As measured, CrLiGe2O6 (P21/c) has a volume of 10.79 Å³/atom (295 K, diffraction). We ran r2SCAN+rVV10 on CrLiGe₂O₆ pyroxene and found that its volume per atom is 10.7 A^3/atom.